DFT results

N<sub>2</sub>S<sub>3</sub>O<sub>2</sub> [No. 15]
functional: hybrid DFT (HSE06)
calculated minimum direct energy gap: 2.30 eV
calculated fundamental gap including spin–orbit effects: 2.15 eV

C<sub>14</sub>H<sub>15</sub>N<sub>5</sub>O [No. 2]
functional: hybrid DFT (HSE06)
calculated minimum direct energy gap: 2.20 eV
calculated fundamental gap including spin–orbit effects: 2.17 eV

GeNTe [C2/m]
functional: r2SCAN+rVV10
calculated minimum direct energy gap: 0.51 eV
calculated fundamental gap including spin–orbit effects: 0.40 eV

RbCoS<sub>2</sub>O<sub>8</sub> [No. 2]
functional: hybrid DFT (HSE06)
calculated minimum direct energy gap: 2.73 eV

Sc<sub>2</sub>YCs<sub>3</sub>Se<sub>6</sub> [No. 12]
functional: r2SCAN+rVV10
calculated minimum direct energy gap: 2.28 eV

scheelite-type zirconium silicate
functional: GW (G0W0@r2SCAN)
calculated minimum direct energy gap: 6.81 eV
Z<sub>VBM</sub>: 0.79
Z factor at the conduction band edge: 0.81
calculated fundamental gap including spin–orbit effects: 6.69 eV
calculated smallest same-k valence-to-conduction gap with SOC: 6.80 eV
expt.: ZrSiO4 (I41/amd): band gap 7.1 eV (estimate from synchrotron-excited luminescence spectra)

KGaGe [P-6m2]
functional: hybrid DFT (HSE06)
calculated minimum direct energy gap: 0.96 eV
calculated fundamental gap including spin–orbit effects: 0.39 eV

CdBi<sub>4</sub>Se<sub>7</sub> [No. 164]
functional: hybrid DFT (HSE06)
calculated minimum direct energy gap: 0.89 eV
calculated fundamental gap including spin–orbit effects: 0.23 eV
calculated smallest same-k valence-to-conduction gap with SOC: 0.23 eV

Lu<sub>2</sub>Si<sub>2</sub>O<sub>7</sub> (lutetium pyrosilicate) [No. 14]
functional: hybrid DFT (HSE06)
calculated minimum direct energy gap: 6.71 eV
calculated fundamental gap including spin–orbit effects: 6.60 eV
expt.: Lu2Si2O7 (C2/m): optical gap 7.15 eV (10 K, exciton peak in synchrotron VUV luminescence excitation)

LiZrRhGe [F-43m]
functional: hybrid DFT (HSE06)
calculated minimum direct energy gap: 2.58 eV
calculated fundamental gap including spin–orbit effects: 2.07 eV

ReCs<sub>2</sub>I<sub>4</sub>Br<sub>2</sub> [No. 12]
functional: hybrid DFT (HSE06)
calculated minimum direct energy gap: 2.27 eV

LaF3 [P-3c1]
functional: GW (G0W0@r2SCAN)
calculated minimum direct energy gap: 11.91 eV
Z<sub>VBM</sub>: 0.79
Z factor at the conduction band edge: 0.85
calculated fundamental gap including spin–orbit effects: 11.74 eV
calculated smallest same-k valence-to-conduction gap with SOC: 11.81 eV
expt.: band gap 10.0 eV (approximate), band gap 10.0 eV (approximate value)

CdBr [C2/m]
functional: hybrid DFT (HSE06)
calculated minimum direct energy gap: 3.05 eV
calculated fundamental gap including spin–orbit effects: 2.91 eV

V<sub>2</sub>HgCeO<sub>8</sub> [No. 119]
functional: hybrid DFT (HSE06)
calculated minimum direct energy gap: 3.19 eV
calculated fundamental gap including spin–orbit effects: 3.01 eV
calculated smallest same-k valence-to-conduction gap with SOC: 3.04 eV

C14H28Li4O20 [P-1]
functional: hybrid DFT (HSE06)
calculated minimum direct energy gap: 3.75 eV
calculated fundamental gap including spin–orbit effects: 3.74 eV

Sr<sub>7</sub>O<sub>13</sub>B<sub>4</sub> [No. 15]
functional: hybrid DFT (HSE06)
calculated minimum direct energy gap: 5.77 eV
calculated fundamental gap including spin–orbit effects: 5.77 eV

CrCu<sub>3</sub>O<sub>6</sub> [No. 148]
functional: hybrid DFT (HSE06)
calculated minimum direct energy gap: 0.79 eV

MoW<sub>3</sub>Te<sub>2</sub>Se<sub>6</sub> [No. 187]
functional: r2SCAN+rVV10
calculated minimum direct energy gap: 0.61 eV
calculated fundamental gap including spin–orbit effects: 0.39 eV

BaZnSnF6 [P3]
functional: hybrid DFT (HSE06)
calculated minimum direct energy gap: 5.76 eV
calculated fundamental gap including spin–orbit effects: 5.41 eV
calculated smallest same-k valence-to-conduction gap with SOC: 5.73 eV

VGaSc<sub>2</sub>O<sub>6</sub> [No. 146]
functional: r2SCAN+U
calculated minimum direct energy gap: 1.64 eV

ordered NaBr<sub>0.75</sub>Cl<sub>0.25</sub> [No. 221]
functional: hybrid DFT (HSE06)
calculated minimum direct energy gap: 5.73 eV
calculated fundamental gap including spin–orbit effects: 5.56 eV
calculated smallest same-k valence-to-conduction gap with SOC: 5.56 eV

PbBrCl5 [C2/c]
functional: r2SCAN+rVV10
calculated minimum direct energy gap: 1.37 eV
calculated fundamental gap including spin–orbit effects: 1.38 eV

Ag<sub>2</sub>As<sub>2</sub>O<sub>7</sub> [No. 12]
functional: hybrid DFT (HSE06)
calculated minimum direct energy gap: 2.16 eV

CdSr<sub>3</sub>F<sub>8</sub> [No. 139]
functional: hybrid DFT (HSE06)
calculated minimum direct energy gap: 7.37 eV
calculated fundamental gap including spin–orbit effects: 7.29 eV